formula & space group & case & method & result & measured \\
\hline
LiCr$_3$O$_8$ & Pnnm, no. 58 & magnetic ordering: ferromagnetic & B3LYP & magnetization M 0.25 μB/atom & - \\
aluminium nitride & P6$_3$/mmc, no. 194 & - & LDA & atomic volume 8.3 Å3/atom & AlN (P63mc): volume 10.43 Å³/atom (diffraction) \\
stishovite (SiO2) & P42/mnm & - & HSE06 & computed band-gap energy 7.24 eV & optical gap 8.75 eV (single crystal, 290 K, optical absorption threshold) \\
tetragonal Hf1 O6 Ru1 Sr2 & I4/m & under biaxial strain of -2% in the (100) plane & SevenNet-0 (machine-learned potential) & total energy per atom referenced to zero strain 8.957 meV per atom; mean in-plane stress σ$_∥$ (positive = tensile) -5.559 GPa & - \\
Zr$_6$CN$_3$ & R3, no. 146 & -4.5% (0001) biaxial strain & PBE & atomic volume 13.9 Å3/atom & - \\
ZrSi$_3$O$_8$ & Fmm2, no. 42 & - & PBE0@PBE & computed smallest direct gap 7.306 eV & - \\
Pb$_2$YNbO$_6$ & Fm-3m, no. 225 & lattice fixed to that of Ba$_2$YNbO$_6$ & PBE & computed smallest direct gap 2.208 eV & - \\
TiAl3-type TaGa$_3$ & - & - & PBEsol & atomic volume 15.4 Å3/atom & volume 16.05 Å³/atom (diffraction) \\